First-principles data

Hf7O16Te (P1)
functional: QSGW with the vertex
vertex-corrected QSGW band gap: 6.04 eV

CaLi2O2 (P-3m1)
functional: QSGW with the vertex
vertex-corrected QSGW band gap: 8.44 eV
minimum vertical gap E_g,dir at the vertex-corrected QSGW level: 8.44 eV

Mg2Li4SiTe2 (P-3m1)
functional: QSGW with the vertex
vertex-corrected QSGW band gap: 1.66 eV
minimum vertical gap E_g,dir at the vertex-corrected QSGW level: 2.55 eV

TaScO4 (I41md)
functional: QSGW with the vertex
vertex-corrected QSGW band gap: 5.97 eV
minimum vertical gap E_g,dir at the vertex-corrected QSGW level: 6.24 eV

Ca4Ga4Al2O14 (Cm)
functional: QSGW with the vertex
vertex-corrected QSGW band gap: 7.37 eV
minimum vertical gap E_g,dir at the vertex-corrected QSGW level: 7.45 eV

Cd2ZnBeSe4 (I-4)
functional: QSGW with the vertex
vertex-corrected QSGW band gap: 2.86 eV
minimum vertical gap E_g,dir at the vertex-corrected QSGW level: 2.86 eV

In2CaP2 (R-3m)
functional: QSGW with the vertex
vertex-corrected QSGW band gap: 1.47 eV
minimum vertical gap E_g,dir at the vertex-corrected QSGW level: 1.61 eV

GeSi2 (C2221)
functional: QSGW with the vertex
vertex-corrected QSGW band gap: 2.25 eV
minimum vertical gap E_g,dir at the vertex-corrected QSGW level: 2.69 eV

BiBO3 (P213)
functional: QSGW with the vertex
vertex-corrected QSGW band gap: 7.67 eV
minimum vertical gap E_g,dir at the vertex-corrected QSGW level: 7.69 eV

CdYPSe (P3m1)
functional: QSGW with the vertex
vertex-corrected QSGW band gap: 2.15 eV
minimum vertical gap E_g,dir at the vertex-corrected QSGW level: 2.74 eV

In5AgS8 (F-43m)
functional: QSGW with the vertex
vertex-corrected QSGW band gap: 1.30 eV
minimum vertical gap E_g,dir at the vertex-corrected QSGW level: 1.35 eV
lab value: In5AgS8 (alloy, Fd-3m): band gap = 1.8 eV (optical absorption)

MgSrSbCl (R-3m)
functional: QSGW with the vertex
vertex-corrected QSGW band gap: 2.80 eV
minimum vertical gap E_g,dir at the vertex-corrected QSGW level: 3.16 eV